First-principles data

At the r2SCAN+rVV10 level, KCuS (P6₃/mmc) shows a volume of 21.1 Å³ per atom.
According to PBE, PbInTe₂ (R3̄m) has a volume of 33.2 Å³ per atom.
According to r2SCAN+rVV10, YBr₃(ClO₂)₂ (P2/c) has a volume of 20.8 Å³ per atom.
According to r2SCAN, SrIr₃B₂ (P6/mmm) has a volume of 13.7 Å³ per atom.
According to r2SCAN, Sr₂ZnP₂ (Ibam) has a volume of 25.1 Å³ per atom.
At the r2SCAN level, magnesium tetraphosphide (MgP₄) (P2₁/c) shows a volume of 19.7 Å³ per atom. In the lab, it shows a volume of 19.46 Å³/atom (diffraction).
According to r2SCAN+rVV10, SnGeTe₂ (R3m) has a volume of 31.1 Å³ per atom.
At the r2SCAN+rVV10 level, RbCuBr₂ (P4₂/m) shows a volume of 39.2 Å³ per atom.
At the PBEsol level, Zr₃Te (I4̄) shows a volume of 22.2 Å³ per atom.
According to r2SCAN+rVV10, RbLaCd₃Se₅ (P3m1) has a volume of 30.5 Å³ per atom.
At the PBE level, Ta₂B₃Se (P3̄m1) shows a volume of 13.0 Å³ per atom.
At the r2SCAN level, Ra₂BiTaO₆ (I4/m) shows a volume of 16.3 Å³ per atom.
At the vdW-DF-cx level, TaNbS₂Cl₂ (P3m1) shows a volume of 19.1 Å³ per atom.
At the HSE06 level, IrSnAs (P2₁/c) shows a volume of 19.0 Å³ per atom.
According to r2SCAN+D4, tetragonal bismuthyl chloride has a volume of 18.7 Å³ per atom. In the lab, BiOCl (P4/nmm) shows a volume of 18.59 Å³/atom (diffraction).
According to r2SCAN, LaNi5Sb3 (Pnma) has a volume of 16.9 Å³ per atom.
At the r2SCAN level, KLiO (P4/nmm) shows a volume of 17.7 Å³ per atom.
At the r2SCAN level, Li4Ti11B6O12 (C2/m) shows a volume of 8.9 Å³ per atom.
According to r2SCAN, L12 MnPt₃ has a volume of 14.9 Å³ per atom. Measurements on it find a volume of 14.80 Å³/atom (diffraction).
According to r2SCAN, PaRh2B2C (I4/mmm) has a volume of 12.2 Å³ per atom.
According to r2SCAN, V3SbS6 (Cm) has a volume of 18.9 Å³ per atom.
At the r2SCAN level, ScAl₃N₄ (Pmn2₁) shows a volume of 11.3 Å³ per atom.
At the r2SCAN+rVV10 level, CaTl₃F (P4/nmm) shows a volume of 24.1 Å³ per atom.
At the r2SCAN level, Hf₄CN₃ (R3̄m) shows a volume of 11.8 Å³ per atom.